In experiments on TiAl2 (Cmmm), a = 3.959, b = 12.094, c = 4.032 Å (diffraction, on the paper's own axes). According to PBE, the Ti-Al compound TiAl$_2$ (Cmmm, no. 65) has a lattice parameter along the a axis of 3.933 Å, a unit-cell edge length b of 12.15 Å and a cell length c of 4.006 Å.